Computed values

Q: What does DFT-PBEsol give for monoclinic N$_{3}$Y$_{2}$Zr$_{2}$ (space group C2/m)?
A: The γ (most stable face and termination) is 1.37 J m-2 and the work function of the most stable termination of the lowest-energy surface is 2.99 eV.

Q: What does DFT-r2SCAN give for tetragonal CuRh$_{4}$Sc$_{3}$ (space group P4/mmm)?
A: The E$_{form}$ is -0.81 eV atom⁻¹.

Task: estimate the r2SCAN+rVV10 result for the (10$\bar{1}$1) surface plane of hexagonal CSeY$_{2}$ (space group P6$_{3}$/mmc).
Answer: surface energy σ 1.46 J m-2

Task: estimate the DFT-r2SCAN result for cubic Be$_{32}$OSe$_{31}$ (space group P$\bar{4}$3m).
Answer: net spin moment 0.00 μB per atom

Q: What does DFT-r2SCAN give for an interstitial H atom in rhombohedral platinum monoboride (space group R$\bar{3}$m)?
A: The binding energy E$_{b}$ of one inserted H atom is -0.28 eV, the relaxation volume of one H interstitial is 5.2 Å^3 and the change in total magnetization of the cell upon insertion of one H atom is 0.00 μB.

Task: estimate the r2SCAN+rVV10 result for monoclinic CuNb$_{3}$O$_{8}$ (space group C2/m).
Answer: mean atomic volume 16.3 A^3/atom
In experiments on CuNb3O8 (P21/c), the volume is 11.67 Å³/atom (diffraction).

Task: estimate the HSEsol result for rhombohedral germanium monotelluride.
Answer: theoretical bandgap energy 0.64 eV
Experiment gives it an optical gap of 0.8 eV (crystalline, approximate absorption edge, probably Burstein-shifted above the true gap).

Task: estimate the r2SCAN+rVV10 result for the (0001) surface plane of rhombohedral ClI$_{2}$La$_{2}$ (space group R$\bar{3}$m).
Answer: work function Φ 3.71 eV

Q: What does r2SCAN+rVV10 give for the (101) surface plane of orthorhombic chromium tetraboride (space group Pnnm) (spin-restricted)?
A: The surface energy σ is 2.76 J m-2.

Q: What does DFT-r2SCAN give for the (210) surface plane of cubic SnTi$_{6}$Zn (space group Pm$\bar{3}$)?
A: The work function Φ is 4.00 eV.

Q: What does BEEF-vdW, on RPBE's structures give for the (130) surface plane of orthorhombic C$_{2}$Nb$_{4}$Si (space group Cmcm)?
A: The energy of adsorption E$_{ad}$ of hydrogen at the BEEF-vdW level is -1.05 eV.

Task: estimate the DFT-r2SCAN result for the (114) surface of Pd4SiAs (space group Pnma).
Answer: surface energy σ 1.13 J m-2